Simulation summary

GaAlS3 [Cc, monoclinic]; HSE06 hybrid DFT; theoretical band gap: 3.40 eV
NiAs-type vanadium monotelluride [P63/mmc, hexagonal]; r²SCAN+rVV10; density: 6.53 g/cm³; cohesive energy: 4.33 eV/atom
PbBiOF3 [P4/nmm]; r2SCAN meta-GGA; theoretical band gap: 3.52 eV
MnGa2Si3 [Cmcm]; r2SCAN meta-GGA; volume: 14.4 Å³/atom
HfAl3Si [P42/nmc]; r2SCAN meta-GGA; net magnetic moment: 0.00 μB/atom
Ti3Fe3Ir3Ga2Ge [Imm2]; r2SCAN meta-GGA; theoretical band gap: 0.00 eV
MnAl(AsO4)2 [P21212]; HSE06 hybrid DFT; net magnetic moment: 0.33 μB/atom
Ba4BiFe5O13 [P63mc, hexagonal], (11-20) face; r2SCAN meta-GGA; ionization energy: 4.61 eV
SrFeSi2O6 [P21/c, monoclinic]; r²SCAN+U; net magnetic moment: 0.00 μB/atom
Gd2ZrO5 [Cmcm, orthorhombic]; r2SCAN meta-GGA; gain of a spin spiral over the lowest collinear order: 0.0 meV per magnetic atom; angle from collinear of the spiral's nearest spins that turn: 0.00 °; twist of the spin spiral: 0 ° per nm
Al2W3N6 [Cm, monoclinic]; r²SCAN, harmonic; lowest optical phonon at Γ (negative if imaginary) by r2SCAN: 208 cm⁻¹; highest phonon at Γ without the LO shift by r2SCAN: 804 cm⁻¹; lowest phonon among the waves that double the cell (negative if imaginary) by r2SCAN: 85 cm⁻¹; most imaginary phonon (negative, or 0 if there is none) by r2SCAN: 0 cm⁻¹; top of the phonon spectrum by r2SCAN: 823 cm⁻¹; mean phonon frequency by r2SCAN: 467 cm⁻¹
α-manganese telluride; r²SCAN+rVV10; volume: 24.1 Å³/atom; vs expt.: volume = 24.89 Å³/atom (diffraction)
Y2NbS5 [R-3m]; r²SCAN+rVV10; formation energy: -1.74 eV/atom
Zn4CO [P1]; r2SCAN meta-GGA; volume: 13.3 Å³/atom
NaGaCr2O4 [R3m, rhombohedral]; r²SCAN+U; formation energy: -2.05 eV/atom
NiCoScF7 [Cc]; r²SCAN+U; volume: 12.1 Å³/atom
VPdAu [Pmmn]; r2SCAN meta-GGA; bulk modulus: 153 GPa
Ba4SnC3 [C2/m]; r2SCAN meta-GGA; formation energy: -0.36 eV/atom
MgTiNb2 [P-3m1]; r2SCAN meta-GGA (remark: the magnetic order is undecided); net magnetic moment: 0.00 μB/atom
Na3Ni7Al6O24 [Amm2, orthorhombic]; HSE06 hybrid DFT; volume: 10.9 Å³/atom
TaW2Mn4B4 [I4/mmm, tetragonal]; r2SCAN meta-GGA; lead of parallel spins over the best other order: 7 meV per magnetic atom
Mg2Os2O7 [I4122, tetragonal]; r2SCAN meta-GGA; bulk modulus: 163 GPa
GaBAs2 [I-42d, tetragonal]; HSE06 hybrid DFT; theoretical least direct gap: 1.63 eV
Mn2SiO6 [C2/m, monoclinic]; r²SCAN+U; bulk modulus: 208 GPa